DFT results

RuYF6 (R-3m)
functional: PBEsol
remark: doubtful: the cell is unstable against strain in DFT
elastic constant C11: -60.82 GPa
elastic constant C12: 317.8 GPa
elastic constant C13: 94.43 GPa
elastic constant C33: 254.2 GPa
elastic constant C44: -239.7 GPa

MnRhCoSi (F-43m), -3% biaxial strain in the (001) plane
functional: HSE06
density of states within about 0.2 eV of the Fermi level: 0.200 states/eV per atom
spin polarisation near the Fermi level: 71.54 %
largest spin moment on one atom: 3.764 μB

HfNbO4 (C2/m)
functional: r2SCAN
density: 6.734 g/cm³
mean distance to the nearest neighbour: 1.976 Å
lattice constant a: 12.94 Å
lattice constant b: 3.984 Å
lattice constant c: 6.749 Å
β of the conventional cell: 108.0 °

Hf3Ta2N5 (C2/m), (001) in-plane biaxial strain of +2.4%
functional: r2SCAN
density of states within about 0.2 eV of the Fermi level: 0.288 states/eV per atom
energy relative to the unstrained cell: 21.60 meV/atom
mean in-plane stress, positive in tension: 12.47 GPa

Ag2CdSnSTe3 (Cc)
functional: PET-OMAD-S (machine-learned potential)
volume: 30.3 Å³ per atom

double perovskite LiLa2RuO6, (001) in-plane biaxial strain of +1.2%
functional: HSE06
largest spin moment on one atom: 2.131 μB
median energy of the optical transitions: 8.393 eV
measured: unstrained LiLa2RuO6 (P21/c): ordered moment 2.2 μB (for Ru, give or take 0.2, by neutron diffraction)

PbCrF4 (C2/m)
functional: DD-r2SCANH
theoretical band gap: 5.28 eV

Ta2ZrS2Se4 (P3m1)
functional: r2SCAN+D3(BJ)
density of states within about 0.2 eV of the Fermi level: 0.599 states/eV per atom

Mg2GeO4 (I-42d)
functional: MACE-MPA-0 (machine-learned potential)
lowest optical phonon at the zone centre (negative if imaginary): 109.7 cm⁻¹

Ni2Ge (P63/mmc), +1.6% uniaxial strain along [11-20], other dimensions held
functional: PBEsol
theoretical band gap: 0.00 eV

Ba2AgCuTe2F2 (P-4m2)
functional: r2SCAN
hole mass (harmonic mean over directions): 0.584 m_e

C2F6Hg2O6S2 (P-1), pressure: 3 GPa
functional: mBJ
remark: doubtful
hole mass (harmonic mean over directions): 6.914 m_e

HfPdNi2Si4 (Pm)
functional: HSE06
density of states within about 0.2 eV of the Fermi level: 0.315 states/eV per atom

C3BrN (P21/m)
functional: HSE06+D3
theoretical band gap: 4.90 eV

BiAsS (Pnma)
functional: LDA
density of states within about 0.4 eV of the Fermi level: 0.114 states/eV per atom

Ca2MgCo2 (Immm)
functional: PBEsol
density of states within about 0.2 eV of the Fermi level: 0.750 states/eV per atom
spin polarisation near the Fermi level: -32.32 %
shear modulus (Hill average): 22.20 GPa
Young's modulus (Hill average): 58.81 GPa
largest spin moment on one atom: 0.939 μB
Poisson's ratio (Hill average): 0.324